Calculated properties

Crystal	Space group	System	Theory	Remark	Result	measured
Ni4TiGeO8	F-43m	-	PBE+U	-	largest on-site spin moment 1.780 μ_B	-
rubidium nickel telluride Rb2NiTe2	Immm	-	PET-MAD-S 1.6 (machine-learned potential)	without LO-TO splitting	ω_max(Γ) 241 cm-1	-
Co	Im-3m	-	PBE	-	average volume per atom 11.1 A^3/atom	Co (Fm-3m): volume = 11.13 Å³/atom (291 K, diffraction)
Mg3Bi	Pm-3m	on the lattice of Mg3Sb	LDA	-	near-Fermi-level density of states (DOS, window half-width ≈ 0.2 eV) 0.354 states/eV per atom	-
Zn2SSe	P3m1	+1.5% biaxial strain in the (0001) plane, other dimensions held	GLLB-SC	-	theoretical bandgap 2.82 eV	-
ordered SnS1.25Se0.5Te0.25	Cm	-	PET-MAD-S 1.6 (machine-learned potential)	-	ΔEf -0.43 eV/atom	-
zirconium tin selenide ZrSnSe4	-	ultrathin sheet, +3% in-plane biaxial strain	r2SCAN	-	conduction band minimum below the vacuum level 6.24 eV	-
Sb3AlAs4	Pmm2	-	PBEsol	-	average volume per atom 23.6 A^3/atom	-
ordered In0.75Ga0.25P0.5As0.5	P3m1	-	PBEsol	-	ΔEf -0.21 eV/atom	-
MnFeNi2 intermetallic	Pmmm	(010) biaxial strain, ε = +0.75%	MEAM (force field)	-	average volume per atom 11.7 A^3/atom	-
Ga2TeSe	-	sheet	HSE06	doubtful	conduction band minimum below the vacuum level 4.06 eV	-
Li3As	P63/mmc	-	PBE	-	theoretical bandgap 0.61 eV	-
strontium zinc silicide SrZn2Si2	Imm2	-	PET-MAD-S 1.6 (machine-learned potential)	-	ΔEf -0.27 eV/atom	-
MoTiSe3Te	-	ultrathin sheet	PBE	-	theoretical bandgap 0.00 eV	-
paraelectric hexagonal YGaO3	-	-	SevenNet-l3i5 (machine-learned potential)	-	elastic stiffness c44 99.76 GPa; Poisson's ratio (Voigt–Reuss–Hill average) 0.321; longitudinal sound velocity vl (polycrystalline) 6.841 km/s; transverse acoustic velocity vT in polycrystalline form 3.512 km/s; Debye characteristic temperature from elastic data 500.6 K	-
HfSn2SSe5	-	sheet, -1.5% biaxial strain in its plane	PBEsol	-	conduction band minimum below the vacuum level 5.49 eV	-
titanium vanadium chromium nitride TiVCrN3	P3m1	-	PBE	-	near-Fermi-level density of states (DOS, window half-width ≈ 0.2 eV) 0.490 states/eV per atom; spin polarisation near the Fermi level -1.46 %; largest on-site spin moment 2.397 μ_B	-
ordered Sc0.6Ga0.2Al0.2N	I4mm	(001) biaxial strain, ε = +0.75%	r2SCAN	-	out-of-plane strain normal to (001) -0.531 %	-
Nb4As3P	P1	P1 order with 38% unlike pairs	r2SCAN	-	ΔEf -0.87 eV/atom	-
NbS2Br2	-	ultrathin sheet	rSCAN	-	conduction band minimum below the vacuum level 4.09 eV	-
sodium copper telluride NaCuTe	P4/nmm	-	PET-OMAD-S (machine-learned potential)	without LO-TO splitting	ω_max(Γ) 168 cm-1	-
cubic BaF2	Fm-3m	-	PBE	-	theoretical density 4.696 g/cm³; mean NN distance 2.720 angstrom; average distance from the Ba site to its 8 nearest neighbors 2.720 angstrom	density = 4.89 g/cm³ (fluorite, single crystal)
cubic BaTiO3	-	shear strain of +0.75% between the [110] and [001] directions	GW (G0W0 from PBE)	-	theoretical bandgap 3.02 eV	unstrained BaTiO3 (Pm-3m): band gap = 3.41 eV (thermal gap from high-temperature equilibrium conductivity (above 600 C), conductivity minimum vs PO2)
cubic SrF2	Fm-3m	-	MS2	-	theoretical smallest valence-to-conduction band gap at the same k-point 7.357 eV	-
ordered AgLiTa1.5Nb0.5O6	R3	(0001) biaxial strain, ε = -1.6%	PET-OMat-S (machine-learned potential)	-	average volume per atom 11.7 A^3/atom	-
palladium bismuth aluminum chloride Pd3Bi2AlCl2	I-4m2	-	PBE+D3(BJ)	-	near-Fermi-level density of states (DOS, window half-width ≈ 0.2 eV) 0.318 states/eV per atom	-
Rh2Cu intermetallic	I4/mcm	(100) biaxial strain, ε = +0.5%	LDA	-	net spin moment 0.45 μB per atom	-
ordered Sn0.5Ge0.5S0.5Se0.5	-	ultrathin sheet, +1% in-plane biaxial strain	LDA	doubtful	conduction band minimum below the vacuum level 4.01 eV	-
Zn2PBr	R3m	+2.25% shear strain between [11-20] and [1-100]	PBE+D3(BJ)	-	mean NN distance 2.356 angstrom; shortest Br nearest-neighbour distance 2.620 angstrom; largest Br–ligand distance in the first coordination shell 2.659 angstrom	-
TaVC2	P4/mmm	at 5 GPa	LAK	-	near-Fermi-level density of states (DOS, window half-width ≈ 0.2 eV) 0.456 states/eV per atom; average Fermi velocity 5.687 10⁵ m/s	-
BiSbSeTe2	C2/m	+1.5% biaxial strain in the (100) plane	PBE+D3(BJ)	-	largest Te–ligand distance in the first coordination shell 3.082 angstrom; out-of-plane strain normal to (100) -1.650 %	-
ordered ZnS0.6Te0.4	C2	+3% axial strain along [010] at fixed cross-section	r2SCAN	-	theoretical smallest valence-to-conduction band gap at the same k-point 1.961 eV	-